First-principles data

Compound & Space group & Case & Theory & Remark & Calculated smallest direct gap [eV] & experiment \\
\hline
wurtzite ZnSe & - & under uniaxial strain of +1% in the [0001] direction & GW (G₀W₀@PBE) & - & 2.378 & unstrained ZnSe (wurtzite, P63mc): band gap 2.8 eV (300 K, direct) \\
CuSbPCl & P3m1 & -2.25% biaxial strain in the (0001) plane & revPBE+D3(BJ) & - & 0.764 & - \\
baddeleyite (ZrO₂) & - & +1.6% (010) biaxial strain & GGA-PBEsol & - & 3.731 & unstrained ZrO2 (monoclinic, P21/c): smallest direct gap 5.3 eV (electron energy loss spectroscopy) \\
SnCdCa₂Cl₈ & P4mm, #99 & - & HSE06@PBE & - & 3.485 & - \\
Bi₃Te₂Se & P3m1, #156 & -0.5% (0001) biaxial strain & LDA & doubtful: the gap is so narrow that the bands may be crossed or inverted & 0.070 & - \\
GaBaLiP₂ & I4̄m2, #119 & under uniaxial strain of -2% in the [001] direction & HSE06@PBE & - & 0.950 & - \\
GeSe & - & nanosheet, under an in-plane biaxial strain of +3% & GGA-PBE & - & 1.325 & - \\
WMoSTe3 & P3m1 & -2% uniaxial strain along [11-20] & HSEsol & - & 1.313 & - \\
ordered Ge₀.₂₅Si₀.₇₅O₂ & C2/m, #12 & under uniaxial strain of -1% in the [001] direction & HSE & - & 5.860 & - \\
Cd8Se3Te5 & Pm & -1.2% uniaxial strain along [010] & GGA-PBE & - & 0.186 & - \\
Zn₃S₂Se & P3m1, #156 & - & HSE06@PBE & - & 2.586 & - \\
AlNO₄ & P3₁21, #152 & under +4.5% shear between [0001] and [11̄00] & PBE0@PBE & - & 8.713 & - \\
LiNaO₈Cl₂ & Amm2, #38 & -2.4% (100) biaxial strain & GGA-PBEsol & - & 5.891 & - \\
Ge₂NF & Aem2, #39 & under 1.5 GPa & PBE0@PBE & - & 2.136 & - \\
WSSe & P6̄m2, #187 & - & HSE & - & 1.410 & WSSe (alloy, P63/mmc): optical gap 1.77 eV (1 layer, micro-photoluminescence peak) \\
Al₃As₂Sb & P3m1, #156 & (101̄0) biaxial strain, ε∥ = +1.5%, ε⊥ = 0 & GW (G₀W₀@PBE) & - & 1.306 & - \\
rutile GeO₂ & - & +0.8% (001) biaxial strain & PBE0 & - & 3.743 & unstrained GeO2 (rutile, P42/mnm): band gap 4.68 eV \\
AuAgO & Cmme, #67 & under uniaxial strain of +1.6% in the [100] direction & PBE0@PBE & - & 2.457 & - \\
SnTiPb₂O₆ & Pmm2, #25 & - & r²SCAN & - & 2.696 & - \\
hexagonal Na₃Sb & - & +2.4% (112̄0) biaxial strain & HSE06@PBE & - & 0.869 & Na3Sb (hexagonal, Na3As type, P63/mmc): band gap 1.1 eV (n-type) \\
MoS₂ & - & nanosheet & HSE06@PBE & - & 2.387 & - \\
AlYO₃ & R32, #155 & - & HSE06@PBE & - & 6.087 & - \\
cubic perovskite TiSrO₃ & - & under uniaxial strain of +0.8% in the [111] direction & GGA-PBEsol & - & 2.133 & unstrained TiSrO3 (cubic perovskite, Pm-3m): smallest direct gap 3.77 eV (single crystal, 300 K, spectroscopic ellipsometry) \\
TaLuO₄ & P2/c, #13 & fixed GdTaO₄ cell & SCAN & - & 4.728 & - \\